Computed values

r²SCANh run on Cs2HgSn3Se8 [P212121] finished: calculated min. direct gap = 2.13 eV [expt.: band gap = 1.96 eV (orthorhombic)]
r²SCAN0 run on HgF [I4/mmm] finished: calculated min. direct gap = 4.77 eV
QSGW with the vertex run on BrSSb [#62], on the r2SCAN+rVV10 structure finished: calculated min. direct gap = 2.97 eV [expt.: optical gap = 2.2 eV (approximate, light absorption)]
HSEsol run on GdS₃Sc [#62] finished: calculated min. direct gap = 2.80 eV [expt.: band gap = 2.1 eV (optical band gap)]